{"compound": "tetragonal ThRhSi3", "space_group": "I4mm", "method": "r2SCAN", "unscreened plasma frequency [eV]": 4.0, "root mean square electron velocity on the Fermi surface [×10⁶ m/s]": 0.58, "sum of the spin-up and spin-down DOS at the Fermi energy [per eV per atom]": 0.32, "λ_ep": 0.44, "λ_tr": 0.45, "median phonon energy weighted by α_tr²F(ω)/ω [meV]": 17}
{"compound": "perovskite HoScO3", "system": "free holes", "method": "r2SCAN + spin-orbit coupling", "max. power factor/τ (T = 300 K) [×10¹⁰ W/(m K² s)]": 8.2, "max. power factor/τ (T = 600 K) [×10¹⁰ W/(m K² s)]": 22, "max. power factor/τ (T = 900 K) [×10¹⁰ W/(m K² s)]": 28}
{"compound": "NaCaBe2(BO3)2F", "space_group": "Cc", "method": "r2SCAN", "volume [Å3/atom]": 10.1, "experiment": "volume = 10.10 Å³/atom (293 K, diffraction)"}
{"compound": "cubic NaCu3Ru4O12", "space_group": "Im-3", "method": "r2SCAN", "one-dimensional rms displacement of Na atoms at 0 K [Å]": 0.069, "one-dimensional rms displacement of Cu atoms at 0 K [Å]": 0.037, "one-dimensional rms displacement of Ru atoms at 0 K [Å]": 0.029, "one-dimensional rms displacement of O atoms at 0 K [Å]": 0.054}
{"compound": "brannerite-type ZnV2O6", "system": "n-type carriers", "method": "HSE06 + spin-orbit coupling", "S (300 K, doping 1e+18 cm⁻³) [μV/K]": -763, "S (300 K, doping 1e+19 cm⁻³) [μV/K]": -565, "S (300 K, doping 1e+20 cm⁻³) [μV/K]": -368, "S (300 K, doping 1e+21 cm⁻³) [μV/K]": -180}
{"compound": "monoclinic SrMg3Si2", "space_group": "C2/m", "method": "HSE06 + spin-orbit coupling", "smallest principal value of intrinsic σ/τ at 300 K [×10¹⁸ per Ω m s]": 33, "smallest principal value of intrinsic σ/τ at 600 K [×10¹⁸ per Ω m s]": 33, "smallest principal value of intrinsic σ/τ at 900 K [×10¹⁸ per Ω m s]": 33}
{"compound": "BaCaMgSbP", "space_group": "Cmc21", "method": "r2SCAN+rVV10", "one-dimensional rms displacement of Ba atoms at 298 K [Å]": 0.114, "one-dimensional rms displacement of Ca atoms at 298 K [Å]": 0.107, "one-dimensional rms displacement of Mg atoms at 298 K [Å]": 0.104, "one-dimensional rms displacement of Sb atoms at 298 K [Å]": 0.096, "one-dimensional rms displacement of P atoms at 298 K [Å]": 0.105}
{"compound": "monoclinic Sr6Sb2AsP", "space_group": "P21/c", "method": "HSE06", "electronic contribution to the dielectric constant": 7.05, "refractive index n": 2.66, "Δn": 0.054, "sub-bandgap reflectance": 0.205, "clamped-ion polarisability [Å³ per formula unit]": 58.7}
{"compound": "cubic Rh3VS4", "space_group": "P-43m", "system": "at T = 300 K", "method": "r2SCAN", "size of cubic forces relative to harmonic forces in per cent for classical thermal motion": 19, "percent of heat-carrying phonon scattering due to four-phonon processes": 14, "tunnelling contribution as a percentage of thermal conductivity": 5}
{"compound": "tetragonal CaLa4Te5", "space_group": "I4/mmm", "method": "PBEsol + spin-orbit coupling", "ρ_a(300 K) [μΩ·cm]": 26, "ρ_c(300 K) [μΩ·cm]": 50}
{"compound": "orthorhombic SrZrSe3", "space_group": "Pnma", "system": "free holes", "method": "r2SCAN + spin-orbit coupling", "remark": "The undoped crystal's own electrons and holes change the coefficient by 10 μV/K or more up to 10¹⁸ per cm³ at 600 K and up to 10¹⁹ at 900 K, and the second set's often at heavier doping and lower temperature too. Those values hang on the gap, and on giving electrons and holes the same relaxation time. r2SCAN usually makes a gap too narrow. HSE06 gives these bands a gap of 0.69 eV", "max. power factor/τ (T = 300 K) [×10¹⁰ W/(m K² s)]": 3.0, "max. power factor/τ (T = 600 K) [×10¹⁰ W/(m K² s)]": 8.8, "max. power factor/τ (T = 900 K) [×10¹⁰ W/(m K² s)]": 16}
{"compound": "cubic Ba2HfZrO6", "space_group": "Fm-3m", "system": "at T = 300 K", "method": "r2SCAN", "phonon frequency at 50% of cumulative κ_lat (grain size 100 nm) [cm^-1]": 127, "phonon frequency at 90% of cumulative κ_lat (grain size 100 nm) [cm^-1]": 298}
{"compound": "monoclinic Ag3Ga(PO4)2", "space_group": "C2/m", "system": "n-type carriers", "method": "r2SCAN + spin-orbit coupling", "S (900 K, doping 1e+18 cm⁻³) [μV/K]": -551, "S (900 K, doping 1e+19 cm⁻³) [μV/K]": -354, "S (900 K, doping 1e+20 cm⁻³) [μV/K]": -170}
{"compound": "Pr3Ni4Ge4", "space_group": "Immm", "method": "r2SCAN", "energy below which phonons contribute half of the electrical resistivity at 77 K [meV]": 12}
{"compound": "CrTiAsO6", "space_group": "P-31c", "system": "at 600 K", "method": "r2SCAN+U", "lattice thermal conductivity [W/(m·K)]": 6.5, "isotopically pure lattice thermal conductivity [W/(m·K)]": 6.5, "lattice thermal conductivity at a crystallite size of 100 nm [W/(m·K)]": 4.9, "lattice thermal diffusivity [mm²/s]": 1.7, "isochoric heat capacity per unit volume [MJ/(m³ K)]": 3.82, "heat-capacity-weighted anharmonic phonon linewidth as a percentage of frequency": 3.7}
{"compound": "layered antiperovskite Li7O2Br3", "method": "r2SCAN", "electronic contribution to the dielectric constant": 3.27, "ionic contribution to the dielectric constant": 8.95, "refractive index n": 1.81, "Δn": 0.000, "sub-bandgap reflectance": 0.083, "clamped-ion polarisability [Å³ per formula unit]": 17.2}